DFT results

Compound & Symmetry & Case & Method & Remark & Result & measured \\
\hline
Ag₃Br₈Cu & R-3m, No. 166 & - & r2SCAN & - & atomic volume 25.5 A^3/atom & - \\
Mo₂S₃Te₃Zr & P3m1, No. 156 & - & r²SCAN+rVV10 & - & atomic volume 23.1 A^3/atom & - \\
CrFe₄Ni₃ & C2, No. 5 & - & PET-OMat-S (machine-learned potential) & - & atomic volume 11.3 A^3/atom & - \\
Ni₄Ti₃ & I4/mmm, No. 139 & - & PBEsol & - & atomic volume 12.6 A^3/atom & Ni4Ti3 (R-3): volume 13.03 Å³/atom (293 K, diffraction) \\
Bi₃Hg₃SeTe₅ & Cm, No. 8 & - & r2SCAN & doubtful: the cells may differ in a second way, such as a distortion that only some of them made, so their differences needn't come from the stated change & computed band gap Eg 0.00 eV & - \\
Bi₂ClLaO₄ & P4/mmm, No. 123 & - & r²SCAN+rVV10 & - & computed Eg (direct) 1.949 eV & Bi2ClLaO4 (P21/c): band gap 2.79 eV (powder, optical absorption edge) \\
Al₅Mn₂Mo & I4/mmm, No. 139 & ε_[100] = -4.5%, uniaxial & HSEsol & - & density of states N(E) averaged over approximately EF ± 0.2 eV 0.306 states/eV per atom; spin polarization near the Fermi level -13.33 %; maximum local spin moment 3.550 Bohr magnetons; energy relative to the unstrained structure 13.69 meV atom⁻¹; axial stress under uniaxial loading (tensile positive) -6.226 GPa & - \\
AlAsCsH & P3m1, No. 156 & (0001) in-plane biaxial strain of +0.8% & evGW@r²SCAN & - & computed Eg (direct) 3.451 eV & - \\
Mo₇Ni & Im-3m, No. 229 & - & PBEsol & - & calculated density 10.26 g/cm3; average nearest-neighbor distance ⟨dNN⟩ 2.678 Å; length of lattice vector a 6.184 Å; average of the 8 shortest interatomic distances from the Mo site 2.678 Å & - \\
Cl₂Zn & - & two-dimensional (2D) nanosheet, under an in-plane biaxial strain of -0.75% & r2SCAN & - & valence band maximum below the vacuum level 8.13 eV & - \\
AlIn₄Mg₂Sn₄Zn & I222, No. 23 & (010) in-plane biaxial strain of -1% & HSE06 & doubtful & energy relative to the unstrained structure 1.564 meV atom⁻¹ & - \\
As₂Te & P-3m1, No. 164 & - & r²SCAN+D3(BJ) & - & length of lattice vector a 3.917 Å; unit cell dimension c 16.72 Å; calculated density 6.220 g/cm3; average nearest-neighbor distance ⟨dNN⟩ 2.712 Å; distance from tellurium to the closest atom in its first coordination shell 2.789 Å; longest center-to-vertex distance in the Te coordination polyhedron 2.953 Å & - \\
Pt₃Se₁₀SnZr & P3m1, No. 156 & (0001) in-plane biaxial strain of +1.6% & r²SCAN+D3(BJ) & - & perpendicular strain ε⊥ along the (0001) normal -2.093 % & - \\
CdCsKPb & Ama2, No. 40 & - & HSE06 & - & computed band gap Eg 0.45 eV & - \\
FeO2I & C2/m & - & r2SCAN & - & magnetic moment 0.00 Bohr magnetons per atom & - \\
VPb & P213 & - & HSE06 & doubtful: the cell is unstable against strain in DFT & C11 105.9 GPa; C12 121.5 GPa; C44 -253.8 GPa & - \\
Li₂Se₂Sr & C2/c, No. 15 & - & PBEsol & without LO-TO splitting & highest-frequency Γ mode without LO–TO splitting 449 1/cm & - \\
NiPbPrRhSb & P4/nmm, No. 129 & - & PET-OMat-S (machine-learned potential) & - & E_f -0.56 eV atom⁻¹ & - \\
W3Au & Pm-3n & +1.6% uniaxial strain along [111] & SevenNet-l3i5 (machine-learned potential) & - & atomic volume 16.6 A^3/atom & - \\
ScWN3 & R3c & - & vdW-DF3-opt1 & - & E_f -1.20 eV atom⁻¹ & - \\
AlCuTi₄ & P4/mmm, No. 123 & (110) in-plane biaxial strain of -0.75% & r2SCAN & - & length of lattice vector a 2.920 Å; unit cell dimension c 11.15 Å; calculated density 4.927 g/cm3; average nearest-neighbor distance ⟨dNN⟩ 2.743 Å; distance from aluminum to the closest atom in its first coordination shell 2.814 Å; longest center-to-vertex distance in the Al coordination polyhedron 2.920 Å & - \\
TiMoSe4 & P2/m & - & r²SCAN+rVV10 & - & atomic volume 21.1 A^3/atom & - \\
Al₂CrMnPt₄ & P4/mmm, No. 123 & - & PBEsol & not the ground state & atomic volume 14.2 A^3/atom & - \\
AlTe₆Y₃ & R-3, No. 148 & at 2 gigapascals & MS1 & - & computed band gap Eg 0.56 eV & - \\